First-principles data

When LaYCu2Sb4 [P4mm, tetragonal] (uniaxially strained by +2.4% along [100]) is calculated with DFT-r2SCAN, the cell volume per atom is 24 Å3/atom.

We ran DFT-r2SCAN on YGa2 [P6/mmm, hexagonal] (uniaxially strained by +1.5% along [0001]) and found that its unit cell dimension a is 4.165 angstrom, its unit cell dimension c is 4.203 angstrom, its density ρ is 6.004 g cm⁻³, its ⟨d_NN⟩ is 2.668 angstrom, its minimum first-shell distance around Ga is 2.405 angstrom and its d_max from Ga to its first coordination shell is 2.405 angstrom. When unstrained YGa2 (P6/mmm) is measured, a = 4.211, c = 4.112 Å (diffraction).